| formula | symmetry | system | lab value | theory | remark | result |
|---|---|---|---|---|---|---|
| In4Rh2IrBa | R-3m, no. 166 | - | - | DFT (PBEsol) | - | average DOS within approximately ±0.2 eV of the Fermi level 0.522 states/eV per atom; arithmetic mean of the Voigt and Reuss shear moduli 41.76 GPa; Young's modulus (Voigt–Reuss–Hill average) 106.1 GPa; elastic modulus C11 178.2 GPa; elastic modulus C12 68.61 GPa; elastic modulus C13 40.64 GPa |
| LaRbO2 | R-3m, no. 166 | - | volume 19.82 Å³/atom (diffraction) | SevenNet-l3i5+D3(BJ) (machine-learned potential) | - | V/N 19.6 A^3/atom |
| K2ZnSe2 | Ibam | - | band gap 3.4 eV (powder, diffuse reflectance) | hybrid DFT (HSE06) | - | calculated lowest direct bandgap 3.142 eV |
| CoAu5In2Bi2 | P3m1 | - | - | DFT (PBEsol) | - | formation enthalpy 0.03 eV atom⁻¹ |
| V2NbGe6 | C222, no. 21 | (010) in-plane biaxial strain of -2.25%, no out-of-plane cell relaxation | - | SevenNet-0 (machine-learned potential) | - | strain energy 18.42 meV per atom; average in-plane normal stress (+ tensile, − compressive) -9.112 GPa |
| Ni2SiO4 spinel | - | (001) in-plane biaxial strain of +3%, no out-of-plane cell relaxation | Ni2SiO4 (Pnma): ordered moment 2.08 μB (for Ni, the larger of two sites' moments, at 2 K, by neutron diffraction, on a powder) | DFT (r2SCAN) | - | hole eff. mass (directional harmonic avg.) 1.341 m₀; maximum local spin moment 1.674 Bohr magnetons; strain energy 24.41 meV per atom; average in-plane normal stress (+ tensile, − compressive) 13.35 GPa |
| Bi3SbSeTe5 | R3m, no. 160 | under 0.5 GPa pressure | - | HSE06+D3 | - | lattice parameter along the a axis 4.292 Å; c 60.84 Å; density 7.522 g/cm^3; average nearest-neighbor distance 3.016 Å; shortest Sb–X distance (X in the first shell) 2.984 Å; first-shell Sb bond distance (max.) 3.133 Å |
| BSe | Fmm2, no. 42 | - | - | HSE06+BSE | - | binding energy E_bind of the lowest momentum-direct exciton 0.277 eV; energy of the first bright exciton 3.550 eV; strong-absorption edge at α = 10 × 10⁴ cm⁻¹ 3.431 eV; reflectance (589 nm) 22.79 %; real part of the complex refractive index at 589 nm 2.827 |
| In3YMg2 | Cmmm, no. 65 | - | - | DFT (PBEsol) | - | average DOS within approximately ±0.2 eV of the Fermi level 0.419 states/eV per atom |
| Co2RuTa | P4/mmm, no. 123 | under uniaxial strain of +2.4% in the [100] direction, other dimensions fixed | - | PET-OMAD-S (machine-learned potential) | without LO-TO splitting | maximum zone-center phonon frequency (no LO-TO splitting) 235 1/cm |
| PtFeSe | P-3m1, no. 164 | - | - | r2SCAN+D3(BJ) | - | average DOS within approximately ±0.2 eV of the Fermi level 0.606 states/eV per atom; spin polarization ratio near the Fermi energy 3.36 %; maximum local spin moment 2.818 Bohr magnetons |
| Hf4N3 | C2/m, no. 12 | (001) in-plane biaxial strain of -3%, no out-of-plane cell relaxation | - | SG4 | - | calculated bandgap energy 0.00 eV |